Simulation summary

## CsY2CAs (P4mm), Ca incorporated on the Y sublattice, with 8.33% calcium and +1% equibiaxial strain parallel to (001) in the ordered crystal's frame
DFT-PBE results
lattice constant a: 4.844 Å
lattice constant c: 7.605 Å
mean distance from the doped site to its 2 nearest neighbours: 2.639 Å
change in volume per atom: -0.002 %

## Cd2ZnSTe2 (Imm2)
DFT (LDA) results
formation energy: -0.44 eV/atom

## R8 elemental silicon (R-3)
PET-OMat-S (machine-learned potential) results
volume: 18.2 Å³/atom
experiment: Si (Fd-3m): volume 20.02 Å³/atom (300 K, diffraction)

## Ni3InBi (P-6m2), neutral Bi monovacancy, 30-atom simulation cell, with respect to the elemental phases
DFT-PBE results
remark: doubtful
formation energy: 0.43 eV

## GaAl4 (C2/m), (001) surface, 18.2 Å film
MACE-MPA-0 (machine-learned potential) results
surface energy: 0.98 J/m2

## half-Heusler YNiSb
PBE+U results
volume: 21.0 Å³/atom
experiment: volume 20.96 Å³/atom (diffraction)

## AlGaNP (R3m), Si incorporated on the P sublattice, on 1 of 7 sublattice sites
DFT-PBEsol results
remark: doubtful
net spin moment of the cell: 0.248 μB
largest spin moment on one atom: 0.034 μB

## BaCl2 (P-62m), (10-10) surface, 20.7 Å film
DFT-PBEsol results
calculated smallest direct gap: 4.510 eV

## MoNbAs2 (P-3m1)
RPBE results
density of states within about 0.2 eV of the Fermi level: 0.450 states/eV per atom
mean Fermi velocity: 4.194 10⁵ m/s

## L10 PdHg, Cd incorporated on the Hg sublattice, on 1 of 16 sublattice sites
SCAN results
density of states within about 0.4 eV of the Fermi level: 0.283 states/eV per atom

## Li8Ge2SO7 (Pm)
vdW-DF results
remark: doubtful
hole mass (harmonic mean over directions): 1.880 m_e

## W2Mo2S7Se (Pm), neutral W on the Mo site (next to 6 S), 24-atom host supercell
HSE06@PBE results
calculated widest gap near the Fermi level: 1.309 eV
calculated gap between filled and empty levels: 1.309 eV

## PtNiGeSi (Pmn2_1), Ag incorporated on the Pt sublattice, on 1 of 8 sublattice sites
DFT (r2SCAN) results
density of states within about 0.4 eV of the Fermi level: 0.290 states/eV per atom

## Mg2Pt3O8 (R-3m), (0001) surface, 4.8 Å film
DFT-PBE results
electron affinity: 2.66 eV

## Cd4ZnS3Se2 (Imm2)
Stillinger-Weber (force field) results
shear modulus (Hill average): 34.49 GPa
Young's modulus (Hill average): 87.23 GPa
Poisson's ratio (Hill average): 0.265
longitudinal speed of sound in a polycrystal: 4.575 km/s
transverse speed of sound in a polycrystal: 2.589 km/s
elastic Debye temperature: 293.9 K

## ScAlN2 (P3m1), neutral Sc interstitial, 36-atom host supercell
DFT (LDA) results
net spin moment of the cell: 0.926 μB
largest spin moment on one atom: 0.143 μB